DFT results

Calculations on Ba2LaNbO6 (C2/m) with r²SCAN yield a computed minimum direct band gap of 3.71 eV.
With r²SCAN, we obtain for Zn2NCl (P-4m2) a computed bandgap of 1.39 eV. Experimentally, Zn2NCl (Pna21) has a band gap of 3.21 eV.
Calculations on cesium strontium bromide (Pnma) with HSE yield a computed minimum direct band gap of 5.88 eV.
Calculations on Y2CrTe4 (P2/m) with GGA-PBE yield a maximum atomic magnetic moment μ_max of 3.63 μ_B, a μ0M of 0.21 T, a magnitude of the spin polarization at the Fermi level of 94 % and a min(E_non-FM) − EFM of 4.5 meV per magnetic atom.
With HSE, we obtain for TlCuS (Pnma) a computed bandgap of 1.29 eV.
Calculations on iron monoxide (C2/c) with r²SCAN+U yield a heat of formation of -1.43 eV per atom. In experiments on FeO (Fm-3m), the formation enthalpy is -272 kJ/mol.
With r²SCAN, we obtain for ZrCuSi2 (P4/nmm) a heat of formation of -0.54 eV per atom.
With r²SCAN+U, we obtain for Tl3CoCl5 (P2221) a net magnetic moment μ of 0.00 μB per atom.